Computed values

[DFT (r2SCAN)] Ag8Ru8O27 (space group Pm): largest atomic magnetic moment = 1.12 Bohr magnetons, μ_0M = 0.03 T, absolute DOS spin polarization at E_F = 3 %
[r2SCAN+rVV10] Cs₃RbLi₃Te₃ (space group No. 129): cell volume per atom = 40 Å³ per atom
[DFT (r2SCAN)] PbPa₂O₆ (space group No. 162): ΔH_f = -3.2 eV per atom
[r2SCAN+rVV10] YIn30MoSe40S8 (space group P1): cell volume per atom = 25 Å³ per atom
[DFT (r2SCAN)] GeSi4C5 (space group I-4): density = 3.83 g cm⁻³, decomposition energy (negative if stable) = 75 meV/atom, cohesive energy E_c = 6.23 eV per atom
[r2SCAN+rVV10] Cs₂Yb₆Au₂SnSb₃ (space group No. 99): density = 8.18 g cm⁻³, decomposition energy (negative if stable) = 30 meV/atom, cohesive energy E_c = 3.42 eV per atom, density of states at the Fermi level = 0.55 per eV per atom
[DFT (r2SCAN)] Sc₂Zr₂Ge₃Se (space group No. 63): density = 6.13 g cm⁻³, cohesive energy E_c = 5.32 eV per atom, density of states at the Fermi level = 0.472 per eV per atom
[DFT (r2SCAN)] ZnBeTe₂ (space group No. 122): ion-clamped dielectric constant (r²SCAN) = 7.39
[DFT-PBEsol] Ni3PtN (space group Pm-3m): compression modulus = 262 GPa
[DFT (r2SCAN)] layered perovskite Ca₂Nb₂O₇ (space group No. 4): magnetic moment = 0.0 μ_B/atom
[DFT (r2SCAN)] SrCaTiO₄ (space group No. 57), (001) surface: surface energy = 1.0 J/m2
[DFT (r2SCAN)] Hf4GaSn2N2 (space group P-6m2): magnetic moment = 0.0 μ_B/atom
[DFT (r2SCAN)] NbVO₅ (space group No. 62): E_ST (electron) = 0.04 eV, electron polaron level below the CBM = 0.69 eV
[hybrid DFT (HSE06)] ZrTiN2S (space group P63mc): magnetic moment = 0.0 μ_B/atom
[DFT (r2SCAN)] CoNi₃Pt₂ (space group No. 13): rigidity modulus = 92 GPa, Young's modulus (Y) = 242 GPa
[DFT (r2SCAN)] GdNiO3 (space group Pnma) (remark: the magnetic order is undecided): largest atomic magnetic moment = 6.86 Bohr magnetons, μ_0M = 1.74 T, energy gain of the FM state over the most stable alternative spin configuration = 0.0 meV per magnetic atom [expt.: saturation moment per atom 1.5 μB (powder, in a saturating field, 2 K, magnetization to 14 T)]
[DFT (r2SCAN)] CuAlP4 (space group P21/c): magnetic moment = 0.0 μ_B/atom
[DFT-PBEsol] Pd₂PtAl₆ (space group No. 71): compression modulus = 126 GPa
[DFT (r2SCAN)] Ti₂VN₃ (space group No. 12), (131) surface: work function = 2.9 eV
[DFT (r2SCAN)] Ba4Ge3O10 (space group C2): density = 5.37 g cm⁻³, decomposition energy (negative if stable) = 38 meV/atom, cohesive energy E_c = 5.39 eV per atom
[DFT (r2SCAN)] PaVO₅ (space group No. 28), (100) surface: surface energy = 0.9 J/m2
[DFT (r2SCAN)] Co₁₃Ir₂ (space group No. 2): magnetic moment = 1.8 μ_B/atom
[DFT (r2SCAN)] LaPd₅Hg₂ (space group No. 139), (116) surface: work function = 4.0 eV
[DFT (r2SCAN)] BaZr₂Ir₃Al₃ (space group No. 129): magnetic moment = 0.0 μ_B/atom